Simulation summary

With optB86b-vdW, we obtain for BaFeSi4O10 [P4/ncc] a lattice constant a of 7.552 Å and a lattice constant c of 16.203 Å. As measured, it has a = 7.495, c = 16.05 Å (gillespite, X-ray diffraction).
With optB88-vdW, we obtain for Pb4V2O4(Se2O5)(SeO3)4 [Fdd2] a lattice constant a of 12.356 Å, a lattice constant b of 24.909 Å and a lattice constant c of 13.028 Å. When it is measured, a = 12.215, b = 25.029, c = 13.015 Å (296 K, diffraction, on the paper's own axes).
With revPBE+D3, we obtain for rock salt PbS a lattice constant a of 5.916 Å. Experimentally, PbS (Fm-3m) has a = 5.93 Å (powder X-ray diffraction).
Calculations on YAlO3 perovskite with DFT (PBE) yield a lattice constant a of 5.385 Å, a lattice constant b of 7.440 Å and a lattice constant c of 5.213 Å. In the lab, it shows a = 5.32 Å (powder XRD, on the paper's own axes).
Calculations on L21 Pd2HfAl with r²SCAN0 yield a lattice constant a of 6.368 Å. Measurements on it find a = 6.367 Å (295 K, powder X-ray diffraction).
With vdW-DF-cx, we obtain for InSb2Se4Br [C2/m] a lattice constant a of 20.733 Å, a lattice constant b of 4.008 Å, a lattice constant c of 11.869 Å and a cell angle β of 118.65 degrees. In the lab, it shows a = 20.772, b = 4.002, c = 11.939 Å (293 K, X-ray diffraction, on the paper's own axes).
Calculations on alpha-CuSCN with SCAN yield a lattice constant a of 6.553 Å, a lattice constant b of 10.934 Å and a lattice constant c of 7.127 Å. As measured, CuSCN (Pbca) has a = 6.662, b = 10.994, c = 7.224 Å (diffraction, on the paper's own axes).
Calculations on ZrSeS [P3m1] with LAK yield a lattice constant a of 3.799 Å and a lattice constant c of 6.224 Å.
With HSE06 hybrid DFT, we obtain for rock salt RbH [Fm-3m] a lattice constant a of 6.009 Å. Experimentally, it has a = 6.04 Å (NaCl type (B1)).
With optB86b-vdW, we obtain for α-Ti a lattice constant a of 2.911 Å and a lattice constant c of 4.608 Å. In the lab, it shows a = 2.95, c = 4.68 Å (hcp, 298 K).
With vdW-DF2, we obtain for SrBi2Nb2O9 [Cmc2_1] a lattice constant a of 25.710 Å, a lattice constant b of 5.702 Å and a lattice constant c of 5.747 Å. In the lab, SrBi2Nb2O9 (Cmc21) shows a = 25, b = 5.506, c = 5.506 Å (diffraction, on the paper's own axes).
Calculations on CaCuP2O7 [P2_1/c] with r2SCAN meta-GGA yield a lattice constant a of 5.233 Å, a lattice constant b of 8.035 Å, a lattice constant c of 13.256 Å and a cell angle β of 111.72 degrees.
With optB88-vdW, we obtain for MAX-phase Ti2GeC a lattice constant a of 3.095 Å and a lattice constant c of 12.927 Å. As measured, it has a = 3.07, c = 12.93 Å (MAX phase).
Calculations on EuCdGeS4 [Ama2] with DFT (PBEsol) yield a lattice constant a of 10.039 Å, a lattice constant b of 9.923 Å and a lattice constant c of 6.397 Å.
With r²SCAN-L, we obtain for Ba2GaSe4 [P2_1/c] a lattice constant a of 13.285 Å, a lattice constant b of 6.466 Å, a lattice constant c of 20.813 Å and a cell angle β of 104.40 degrees. Experiment gives it a = 13.239, b = 6.431, c = 20.643 Å (single crystal, single-crystal X-ray diffraction, on the paper's own axes).
Calculations on YCu2 [Imma] with MS2 yield a lattice constant a of 4.252 Å, a lattice constant b of 6.814 Å and a lattice constant c of 7.220 Å. In the lab, it shows a = 4.308, b = 6.891, c = 7.303 Å (diffraction, on the paper's own axes).
With DFT (PBE), we obtain for monoclinic CaSi2O5 a lattice constant a of 6.441 Å, a lattice constant b of 8.465 Å, a lattice constant c of 6.637 Å and a cell angle β of 113.65 degrees. Measurements on it find a = 6.342 Å (single crystal, single-crystal X-ray diffraction at room pressure, on the paper's own axes).
With HSE06+D3, we obtain for D022 VPt3 [I4/mmm] a lattice constant a of 3.821 Å and a lattice constant c of 7.765 Å. Experiment gives it a = 3.861, c = 7.824 Å (diffraction).
With r²SCAN+rVV10, we obtain for Cs3As [P6_3cm] a lattice constant a of 10.652 Å and a lattice constant c of 11.097 Å. When it is measured, a = 10.783, c = 11.147 Å (293 K, diffraction).
With r2SCAN meta-GGA, we obtain for wolframite-type MgMoO4 [P2/c] a lattice constant a of 4.691 Å, a lattice constant b of 5.701 Å, a lattice constant c of 4.884 Å and a cell angle β of 89.98 degrees.
With optB86b-vdW, we obtain for zircon LuVO4 a lattice constant a of 7.038 Å and a lattice constant c of 6.225 Å. As measured, it has a = 7.024, c = 6.232 Å (zircon type).
Calculations on Ba3ZnSb2O9 [P63/mmc] with HSEsol yield a lattice constant a of 5.800 Å and a lattice constant c of 14.353 Å. When it is measured, a = 5.854, c = 14.45 Å (diffraction).
With r²SCAN+D3, we obtain for Ag8SnSe6 [Pmn2_1] (remark: it relaxed far from the starting structure) a lattice constant a of 7.971 Å, a lattice constant b of 7.763 Å and a lattice constant c of 10.921 Å. When it is measured, a = 7.917, b = 7.822, c = 11.045 Å (on the paper's own axes).
Calculations on rhombohedral CsGeBr3 with vdW-DF2 yield a lattice constant a of 8.108 Å and a lattice constant c of 10.339 Å. Experimentally, it has a = 7.899, c = 9.998 Å (powder X-ray diffraction).